When Sc3Ir4In (space group Im-3m, cubic) is calculated with r2SCAN, the net moment is 0.00 μB/atom.

We ran r2SCAN on A15 Nb3Sn (space group Pm-3n) and found that its net moment is 0.00 μB/atom.

When CuZn4PS3 (space group P3m1, trigonal) is calculated with r2SCAN (remark: or more), the hole mass in the heaviest direction is 50 mₑ.

When YThPb6 (space group Fm-3m, cubic) is calculated with r2SCAN, the net moment is 0.00 μB/atom.

When BaAuH (space group P-6m2, hexagonal) is calculated with HSE06, the calculated least direct gap is 2.75 eV.

When KMo3Te9 (space group Cm) is calculated with r²SCAN+rVV10, the spin polarisation of the current, negative for the minority spin is 0.0 %, the root-mean-square Fermi velocity is 4.65 10⁵ m/s, the lowest plasma frequency of any direction is 0.38 eV, the resistivity times mean free path is 71.9 10⁻¹⁶ Ω m², the resistivity times mean free path, along the best axis is 29.4 10⁻¹⁶ Ω m² and the resistivity times mean free path, along the worst axis is 793.8 10⁻¹⁶ Ω m².

We ran r2SCAN on NdNi2As2 (space group I4/mmm) (no spin) and found that its energy of formation is -0.87 eV/atom.

When PdGaAl (space group F-43m, cubic) is calculated with r2SCAN, the share of sunlight that a flat surface absorbs is 19 %, the plasmonic quality −ε1/ε2 at 633 nm is 4.41, the reflectance at 633 nm is 90 % and the transmittance of daylight through a film 10 nm thick is 57 %.

We ran r2SCAN on CsAuSi (space group Immm, orthorhombic) and found that its plasma energy in r2SCAN is 2.84 eV, its resistivity at 300 K of a square wire 8 nm wide in r2SCAN is 22.2 μΩ cm, its phonon-limited resistivity at 77 K by Ziman's formula in r2SCAN is 10.77 μΩ cm, its rise of the phonon-limited resistivity with temperature at 300 K is 0.351 % per K, its Drude lifetime of the electrons at 300 K in r2SCAN is 11.8 fs and its ratio of the highest to the lowest resistivity by direction in r2SCAN is 352.85.

When L21 Au2MnAl is calculated with r2SCAN, the energy of formation is -0.37 eV/atom.

When KWB3O8 (space group P1, triclinic) is calculated with r2SCAN, the volume is 14.5 Å³/atom.

When Cd5Te4Cl2 (space group C2, monoclinic) is calculated with G0W0 with spin-orbit coupling, the calculated band gap is 1.77 eV.

We ran rev-vdW-DF2 on HgTaS2 (space group Aem2, orthorhombic) and found that its net moment is 0.00 μB/atom.

We ran r2SCAN on LiAuSn (space group P6_3/mmc, hexagonal) and found that its volume is 19.4 Å³/atom. In experiments on it, the volume is 19.01 Å³/atom (diffraction).

We ran r2SCAN on Na2Sb4O7 (space group C2/c, monoclinic) and found that its electronic permittivity by r2SCAN is 3.73.

When AuSiP (space group R-3m) is calculated with HSE06, the calculated band gap is 1.26 eV.

When CoGe (space group Pnma, orthorhombic) is calculated with r2SCAN, the energy of formation is -0.10 eV/atom.

We ran r2SCAN on K3BaMgSn (space group Cmcm, orthorhombic) and found that its density is 1.97 g/cm³, its energy above competing phases is 44 meV/atom, its cohesive energy is 1.90 eV/atom and its states at Fermi level is 0.50 per eV per atom.

When ThOsZn (space group Imma) is calculated with r²SCAN+rVV10, the density is 14.52 g/cm³, the energy above competing phases is 70 meV/atom, the cohesive energy is 5.79 eV/atom and the states at Fermi level is 0.54 per eV per atom.

When Li2In3 (space group R-3m) is calculated with r2SCAN, the width of the hyperbolic range of photon energy is 0.00 eV, the chroma C* is 1, the lightness L* is 90, the redness a* is -1, the yellowness b* is 1 and the least plasma energy over polarisations is 5.12 eV.

When Ba3HfO5 (space group P4/mmm, tetragonal) is calculated with r²SCAN+rVV10, the energy of formation is -3.33 eV/atom.

We ran r2SCAN on CaPdP (space group P-6m2, hexagonal) and found that its density is 4.95 g/cm³, its energy above competing phases is 11 meV/atom, its cohesive energy is 4.31 eV/atom and its states at Fermi level is 0.42 per eV per atom.

We ran r²SCAN+rVV10 on LiCl (space group P63mc) and found that its density is 1.75 g/cm³, its energy above competing phases is 19 meV/atom and its cohesive energy is 3.57 eV/atom. Experiment gives LiCl (Fm-3m) a density of 2.07 g/cm³ (theoretical density) and a cohesive energy of 3.59 eV per atom (with the zero-point energy taken out).

When LaScGe (space group I4/mmm) is calculated with r²SCAN+rVV10, from the Fermi surface, the mean plasma frequency is 2.10 eV.